Computed values

[vdW-DF-cx] BaRh₆Si₄ (space group P6̄m2): N(E) within ~0.4 eV of EF = 0.371 states/eV per atom
[optB88-vdW] Ca₂Cd₃Se₄Te (space group Cm), uniaxial strain ε = +1.5% along [100]: elastic strain energy = 1.298 meV/atom, uniaxial tensile stress (negative in compression) = 1.038 GPa
[HSE06] K₂Na₂GeO₄ (space group C2/m): E_form = -1.32 eV per atom
[Stillinger-Weber (force field)] CdHgZn2S4 (space group R3m), -4.5% uniaxial strain along [11-20], other dimensions held: elastic strain energy = 17.95 meV/atom, uniaxial tensile stress (negative in compression) = -5.393 GPa
[N12] ZnInGaSe₄ (space group I4̄): incompressibility = 37 GPa
[r²SCAN] KVOBr3Cl (space group P1), +0.75% biaxial strain in the (001) plane: elastic strain energy = 0.123 meV/atom, average in-plane stress (tensile positive) = 0.097 GPa
[HSE06] Ta₂Nb₂Mo₃Pt (space group Pmmm): N(E) within ~0.4 eV of EF = 0.469 states/eV per atom, Γ-point frequency of the computational cell's topmost phonon branch = 258.7 cm⁻¹, mixing enthalpy with respect to Pmmm Nb₄Mo₃Pt and Pmmm Ta₄Mo₃Pt = 0.801 meV/atom
[HSE06] La₂LuO₃ (space group P3̄m1): theoretical VBM–CBM gap = 0.00 eV
[PBEsol] Ba2CoIr3Cu2 (space group Pm): magnetic moment per atom = 0.26 μB per atom
[BEEF-vdW] K₂InBiCl₆ (space group R3): theoretical minimum direct energy gap = 2.917 eV
[HSE06] MgPbS₂ (space group C2/m): theoretical VBM–CBM gap = 1.71 eV
[Stillinger-Weber (force field)] Cd₃SSeTe (space group P3m1) (remark: without LO-TO splitting): highest-frequency Γ mode without LO–TO splitting = 350 cm⁻¹
[SevenNet-l3i5+D3(BJ) (machine-learned potential)] Sc₇GaN₈ (space group I4/mmm): mean atomic volume = 11.1 Å³ per atom
[PBEsol] Zr2GaN (space group R-3m): lowest optical-branch frequency at the BZ center (negative for an imaginary mode) = 122.7 cm⁻¹, phonon contribution to the basal-plane electrical resistivity at 300 K = 28.02 μΩ-cm, c-axis electron-phonon resistivity at 300 K = 30.91 μΩ-cm, e-ph coupling constant = 0.430, conduction-electron mean free path at 300 K = 6.486 nm
[r²SCAN] NbCoSi (space group F4̄3m), uniaxial strain ε = +4.5% along [111]: theoretical VBM–CBM gap = 1.03 eV
[PBEsol] Ca2AuMg (space group P4/mmm): elastic stiffness c13 = 33.50 GPa, elastic stiffness c33 = 53.74 GPa, elastic stiffness c44 = 29.59 GPa, direction-averaged ωp = 5.261 eV, basal-plane Drude plasma energy ħω_p = 5.354 eV, c-axis Drude plasma frequency = 5.070 eV
[PET-OMAD-S (machine-learned potential)] SrMg5N2Sb2 (space group I4/mmm) (remark: doubtful: the cell and its end members may not have kept one structure): mixing enthalpy with respect to Pm3̄m Sr₃NSb and Pm3̄m Mg₃NSb = 54.15 meV/atom
[r²SCAN] MgCuInS₃ (space group Cm): crystal density = 3.808 g/cc, mean nearest-neighbor separation = 2.360 Å, cell parameter a = 13.09 Å, unit cell dimension b = 3.970 Å, unit-cell parameter c = 5.529 Å, ∠(a, c) of the conventional cell = 114.9 °
[HSE06] BeCd₂Zn₃Te₆ (space group P3m1) (remark: without LO-TO splitting): highest-frequency Γ mode without LO–TO splitting = 473 cm⁻¹
[MACE-MPA-0 (machine-learned potential)] La₂PdCu (space group Amm2): VRH shear modulus G = 11.25 GPa, Hill-averaged Young's modulus = 31.15 GPa, νH = 0.384, aggregate compressional wave velocity VP = 2.876 km/s, vt (polycrystal) = 1.248 km/s, Debye characteristic temperature from elastic data = 142.2 K
[r²SCAN] Si₄GeSn₃ (space group R3m), -1% (0001) biaxial strain: lowest optical-branch frequency at the BZ center (negative for an imaginary mode) = 36.56 cm⁻¹
[HSE06+D3(BJ)] 1T-HfTe2 (space group P-3m1): theoretical VBM–CBM gap = 0.00 eV
[PBEsol] NiGe (space group P4/nmm): lowest optical-branch frequency at the BZ center (negative for an imaginary mode) = 123.7 cm⁻¹
[SevenNet-0 (machine-learned potential)] L12 TaCo₃ (space group Pm3̄m): mean atomic volume = 12.1 Å³ per atom [expt.: volume 12.36 Å³/atom (diffraction)]
[r²SCAN] TaW₂MoP₄ (space group Pmm2): room-temperature resistivity = 19.4 μΩ-cm
[PBEsol] La₂PtPdP₂ (space group P6̄m2), +1% (0001) biaxial strain: N(E) within ~0.2 eV of EF = 0.319 states/eV per atom, elastic strain energy = 3.180 meV/atom, average in-plane stress (tensile positive) = 2.485 GPa
[PET-OMat-S (machine-learned potential)] Fe₂CoNi₅ (space group P2/m): incompressibility = 184 GPa
[MS-PBEl] inverse perovskite La₃InO: N(E) within ~0.2 eV of EF = 0.576 states/eV per atom
[r²SCAN] Ag₂Hg₂Sc₂TeS₅ (space group P1): reciprocal of the direction-averaged inverse hole effective mass = 1.196 m_e
[PET-OMAD-S (machine-learned potential)] SrCaAsI (space group R3m): elastic stiffness c44 = 17.52 GPa, νH = 0.234, aggregate compressional wave velocity VP = 3.578 km/s, vt (polycrystal) = 2.110 km/s, Debye characteristic temperature from elastic data = 218.8 K
[SG4] SrScSb (space group I4/mmm): E_form = -0.82 eV per atom
[r²SCAN+D3(BJ)] β-TeO₃, uniaxial strain ε = +3% along [0001]: total (electronic + ionic) dielectric constant = 12.9